## Li₂NbBiO₆ [R3, No. 146], biaxially strained by +4.5% in the (0001) plane, cell otherwise fixed
optB88-vdW results
remark: doubtful
mean electron effective mass: 0.70 m_e

## In2Al5Sb7 [I-4m2]
DFT (PBEsol) results
formation energy: -0.1 eV/atom

## SnZnSe₂ [R-3m, No. 166]
DFT (PBEsol) results
formation energy: -0.4 eV/atom

## Na₂CoGeO₄ [Pmn2₁, No. 31], (100)-plane biaxial strain: -1%
SevenNet-l3i5 (machine-learned potential) results
energy relative to the unstrained cell: 1.108 meV/atom
mean in-plane stress, positive in tension: -1.295 GPa

## Ba₃ZrSn₂O₉ [P-3m1, No. 164]
DFT (PBEsol) results
remark: doubtful
hole mass (harmonic mean over directions): 1.113 m_e

## Ag₂CuIn [P4/mmm, No. 123]
DFT (PBEsol) results
density of states within about 0.2 eV of the Fermi level: 0.288 states/eV per atom
mean Fermi velocity: 11.54 10⁵ m/s
shear modulus (Hill average): 26.25 GPa
Young's modulus (Hill average): 73.02 GPa
elastic constant C11: 129.4 GPa
elastic constant C12: 119.8 GPa

## Sn₂HfTiO₆ [Amm2, No. 38], uniaxial strain ∥ [001]: +2.4%
DFT (PBEsol) results
longest distance from O to its first shell of neighbours: 2.201 Å
mean transverse strain: -0.485 %

## NbCrSi [P-62m, No. 189], keeping the NbCrGe lattice
r2SCAN+rVV10 results
density of states within about 0.2 eV of the Fermi level: 0.523 states/eV per atom

## Al₄NP₂Sb [P-4m2, No. 115]
PET-OMAD-S (machine-learned potential) results
volume: 19 Å³/atom

## tetragonal BaTiO₃
DFT (PBE) results
formation energy: -3.1 eV/atom
expt.: formation enthalpy = -1659.8 kJ/mol (298 K)

## K₂Au₃ [Immm, No. 71], (001)-plane biaxial strain: +3.6%
r2SCAN+D3(BJ) results
density of states within about 0.2 eV of the Fermi level: 0.196 states/eV per atom

## SiGe [Cm, No. 8]
DFT (PBE) results
remark: doubtful: it includes the strain energy of another functional's geometry
formation energy: 0.0 eV/atom

## Ag₂GeO₂ [C2/c, No. 15]
HSE06@PBE results
computed band gap: 2.0 eV

## ScIn₂AlO₆ [P-6m2, No. 187]
r2SCAN+rVV10 results
remark: without LO-TO splitting
highest zone-center phonon frequency: 765 cm-1

## TiNb₃Al₂C₂ [P-3m1, No. 164], (0001)-plane biaxial strain: +2%
optB88-vdW results
density of states within about 0.4 eV of the Fermi level: 0.412 states/eV per atom

## Rb₂Na₂PBr [P4mm, No. 99]
PET-MAD-S 1.6 (machine-learned potential) results
bulk modulus: 17 GPa

## HfZrSe₄ [R-3m, No. 166]
DFT (PBE) results
remark: doubtful: it includes the strain energy of another functional's geometry
formation energy: -1.0 eV/atom

## 4Hc-TaSe₂ [P6₃mc, No. 186]
PBE+D3(BJ) results
volume: 21 Å³/atom
expt.: volume = 21.75 Å³/atom (diffraction)

## NiRh4Al5 [P4/m]
PET-OMat-S (machine-learned potential) results
elastic constant C44: 107.6 GPa
Poisson's ratio (Hill average): 0.392
longitudinal speed of sound in a polycrystal: 5.585 km/s
transverse speed of sound in a polycrystal: 2.356 km/s
elastic Debye temperature: 335.1 K

## ZrPbSi₂O₈ [Pmmm, No. 47], under 7.5 GPa
PET-MAD-S 1.6 (machine-learned potential) results
volume: 10 Å³/atom

## HgZnSe₂ [R3m, No. 160]
r2SCAN+D3(BJ) results
volume: 26 Å³/atom

## HfSTe, atomically thin sheet, under an in-plane biaxial strain of +1.5%
HSE06@PBE results
computed smallest direct gap: 1.530 eV

## CdZnIn4O8 [F-43m], +1.5% uniaxial strain along [001], other dimensions held
r2SCAN meta-GGA results
computed smallest direct gap: 1.653 eV

## AgNbP₂ [R-3m, No. 166]
vdW-DF-C09 results
density of states within about 0.2 eV of the Fermi level: 0.366 states/eV per atom
mean Fermi velocity: 3.593 10⁵ m/s

## Au2In [P63/mmc]
PW91 results
volume: 20 Å³/atom

## Pb₂BiVO₆ [Amm2, No. 38]
WC results
computed band gap: 1.2 eV

## MoP [P6₃/mmc, No. 194]
DFT (PBEsol) results
density of states within about 0.2 eV of the Fermi level: 0.447 states/eV per atom

## MoPAs [Cmc21]
PET-OMAD-S (machine-learned potential) results
bulk modulus: 165 GPa

## CaSrHf₂O₆ [P4/mmm, No. 123], under 12 GPa
DFT-LDA results
volume: 13 Å³/atom

## Sn₂GeSiO₈ [Pmmm, No. 47]
rigid-ion Morse (force field) results
bulk modulus: 254 GPa

## CoAgCu₃ [Imm2, No. 44]
EAM (force field) results
remark: doubtful: it relaxed to a cell whose proportions differ from the given one's by over 8%
lowest optical phonon at the zone centre (negative if imaginary): 86.58 cm⁻¹

## MnCoBi [Pnma, No. 62]
DFT (PBEsol) results
density: 10.64 g/cm³
mean distance to the nearest neighbour: 2.530 Å
lattice constant a: 6.675 Å
lattice constant b: 3.974 Å
lattice constant c: 7.594 Å
mean distance from the Bi site to its 9 nearest neighbours: 2.783 Å